Compound & Symmetry & System & Functional & Cell volume per atom [Å3/atom] & experiment \\
\hline
Ca2PdNiZn & Imm2 & under an applied pressure of 20 GPa & DFT-r2SCAN & 16.5 & - \\
L12 TaRh3 & Pm-3m & - & DFT-PBEsol & 14.3 & volume = 14.38 Å³/atom (diffraction) \\
Y2NiZnC & P4/mmm & - & DFT-HSE06 & 18.1 & - \\
Bi3AlO & Pm-3m & - & DFT (LDA) & 23.0 & - \\
InAl3Ga3P4Sb3 & Cm & (001) biaxial strain, ε = -3% & DFT-HSE06 & 23.6 & - \\
TlPF6 & R-3m & - & DFT-PBEsol & 15.1 & TlPF6 (Pa-3): volume = 15.64 Å³/atom (diffraction) \\
CaLaLiS3 & C2/m & - & r2SCAN+rVV10 & 23.0 & - \\
In3GaP3As & Pm & under an applied pressure of 2 GPa & DFT-HSE06 & 24.3 & - \\
Hf2Al & P63/mmc & - & SCAN+rVV10 & 19.2 & - \\
chalcopyrite CuInS2 & I-42d & (001) biaxial strain, ε = +2% & PET-MAD-S 1.6 (machine-learned potential) & 21.4 & unstrained CuInS2 (I-42d): volume = 21.22 Å³/atom (diffraction) \\
KCuSe & Cmcm & - & DFT-PBEsol & 33.4 & KCuSe (P63/mmc): volume = 24.06 Å³/atom (diffraction) \\
Hf2CS & R3m & - & DFT-r2SCAN & 14.8 & - \\
KRbAg2O4 & Amm2 & - & CHGNet 0.3.0 (machine-learned potential) & 20.9 & - \\
La6Te4SO & C2/m & under an applied pressure of 8 GPa & DFT-HSE06 & 26.3 & - \\
HfTiN2 & Pmma & - & DFT-PBEsol & 10.5 & - \\
Ta3MnRh4 & I4/mmm & - & DFT-r2SCAN & 15.2 & - \\
LiTl4F5 & I4/m & - & r2SCAN+rVV10 & 17.4 & - \\
Ba2CaSb2 & P-3m1 & - & DFT-r2SCAN & 41.4 & - \\
Ba2AgCu2 & R-3m & - & PET-MAD-S 1.6 (machine-learned potential) & 33.7 & - \\
Hf2RuPd & Fm-3m & - & DFT-r2SCAN & 17.5 & - \\
CaAl2B2O7 & R32 & - & MACE-MPA-0 (machine-learned potential) & 13.5 & - \\
RbK2H2F & I4/mmm & (001) biaxial strain, ε = +0.75% & MS1 & 23.4 & - \\
RuRh & Pmmn & - & HISS & 13.2 & - \\
SrScAu2Ga2 & P-3m1 & - & BEEF-vdW & 22.5 & - \\